DFT results

HfTi2Cr2N5 in R3m, no. 160, Sn_Ti (site 1 of 2), sublattice concentration 1/8 by r2SCAN meta-GGA (remark: doubtful: it includes the strain energy of another functional's geometry) → substitution energy 7.57 eV
In3NP2 in Cm, no. 8, C_N (site 2 of 2), sublattice concentration 1/6 by r2SCAN+D3(BJ)-ATM → substitution energy 2.31 eV
Ag5Cu in Amm2, no. 38 by r2SCAN+SOC → near-Fermi-level density of states (DOS, window half-width ≈ 0.4 eV) 0.269 states/eV per atom
BaYb2NiO5, (100) surface slab, thickness ≈ 7 Å by MGGAC (remark: doubtful; 4f levels left out) → ionization energy 2.98 eV
YNi2GeP in I4mm, no. 107, neutral P_i, periodic cell with 25 atoms by v2-sregTM → near-Fermi-level density of states (DOS, window half-width ≈ 0.4 eV) 0.421 states/eV per atom
BiSbSeTe2 in Cm, no. 8, nanosheet, thickness 1 layer by r2SCAN+D4 → ionization energy 5.23 eV
Y3Pt2Ni in P21/m, no. 11 by DFT (PBEsol) → lowest q = 0 optical phonon frequency ν_opt (minus sign if imaginary) 51.54 cm^-1
Au5Ag6Ga in C2/m, no. 12 by SOGGA → near-Fermi-level density of states (DOS, window half-width ≈ 0.4 eV) 0.299 states/eV per atom
Mg3La4Ge in P4/mmm, no. 123, (110) surface plane, 8.3 Å thick film by HSE06 hybrid DFT → work function Φ 3.23 eV
CaTiF6 in C2/m, no. 12 by r2SCAN+rVV10 → volume per atom 17.3 Å3/atom [experiment: CaTiF6 (R-3m): volume 16.99 Å³/atom (diffraction)]
Ag2In2GeO6 in C2/m by DFT (PBEsol) → bulk modulus 93 GPa
SrLaNiO4 in I4mm, no. 107, Sn_Ni, sublattice concentration 1/5 by r2SCAN+rVV10 → near-Fermi-level density of states (DOS, window half-width ≈ 0.4 eV) 0.095 states/eV per atom, electron spin polarization in an energy window around EF 93.95 %, total magnetic moment per cell 5 Bohr magnetons, largest local spin magnetic moment μ_spin 1.141 Bohr magnetons
SrSi2-type BaSi2, (001) surface plane, 5.0 Å thick film by sX-LDA → calculated Eg 0.00 eV [experiment: bulk BaSi2 (phase not stated): band gap 1.3 eV (indirect, approximate)]
ZrPt3Al2 in P63/mmc, no. 194, Si_Al, sublattice concentration 1/12 by MACE-MPA-0 (machine-learned potential) → substitution energy 0.77 eV
Ti4GaAlN2 in P-6m2, (11-20) surface, 7.4 Å film by HSE06 hybrid DFT → near-Fermi-level density of states (DOS, window half-width ≈ 0.2 eV) 0.391 states/eV per atom
Hf2TiN in Immm by PET-MAD-S 1.6 (machine-learned potential) → lowest q = 0 optical phonon frequency ν_opt (minus sign if imaginary) 120.5 cm^-1
Mg2LaY2 in Cmcm, no. 63 by r2SCAN meta-GGA → volume per atom 30.2 Å3/atom
TaRh2 in Cmcm, no. 63, (001) surface plane, 5.8 Å thick film by HISS → work function Φ 4.63 eV
YHfCoAs2 in P63mc, no. 186, (10-10) surface plane, 10.4 Å thick film by r2SCAN+rVV10 (remark: doubtful: it includes the strain energy of another functional's geometry) → specific surface energy 2.12 J/m^2
Cs2PdS2 in Immm, no. 71 by DFT-LDA (remark: without LO-TO splitting) → highest optical phonon frequency at Γ 329 cm^-1
AlB2-type TaB2 in P6/mmm, Ag substituting for Ta, 1 in 24 by r2SCAN+SOC (remark: doubtful) → substitution energy 4.17 eV
NiTaO4 in I41md, no. 109 by GW (G0W0@r2SCAN) → calculated Eg 1.80 eV
La2ScZn in P4mm, no. 99, neutral Vac_Zn, periodic cell with 32 atoms by SOGGA → near-Fermi-level density of states (DOS, window half-width ≈ 0.4 eV) 1.357 states/eV per atom
SrCaPdGa in Amm2, no. 38, (110) surface plane, 10.7 Å thick film by HSEsol (remark: doubtful: it includes the strain energy of another functional's geometry) → specific surface energy 0.73 J/m^2
ordered Hf0.25Zr1.75O in Cm, no. 8 by r2SCAN meta-GGA → mean bond length at the Zr site for 3-fold coordination 2.294 Å, mean bond length at the Hf site for 3-fold coordination 2.267 Å
Sr2NF in Fd-3m, no. 227, (001) surface plane, 5.3 Å thick film by HSE06 hybrid DFT → specific surface energy 0.47 J/m^2
ZrSnS4 in Pmn21, no. 31, nanosheet, 2 ML by HSE06 hybrid DFT → calculated smallest valence-to-conduction band gap at the same k-point 1.733 eV, directionally averaged hole effective mass (harmonic mean) 0.360 m_0
Mg3Pd4Al in I4/mmm, neutral Al vacancy, 32-atom cell by BEEF-vdW → near-Fermi-level density of states (DOS, window half-width ≈ 0.4 eV) 0.365 states/eV per atom
Zr3RuRh2 in P-3m1, no. 164, (10-10) surface plane, 4.0 Å thick film by rMS-RPBEl → calculated Eg 0.00 eV
SrAl2TiO6 in C2/c, no. 15 by DFT (PBEsol) → mean high-frequency relative permittivity 3.337, mean long-wavelength refractive index 1.827
BaRuP in P4/nmm, no. 129, (100) surface plane, 8.1 Å thick film by HSEsol+SOC → near-Fermi-level density of states (DOS, window half-width ≈ 0.2 eV) 0.529 states/eV per atom
K3TcC4N4O2 in P-1, no. 2, neutral Vac_K (4-fold site), periodic cell with 28 atoms by DFT (PBEsol) → total magnetic moment per cell 1 Bohr magnetons, largest local spin magnetic moment μ_spin 0.214 Bohr magnetons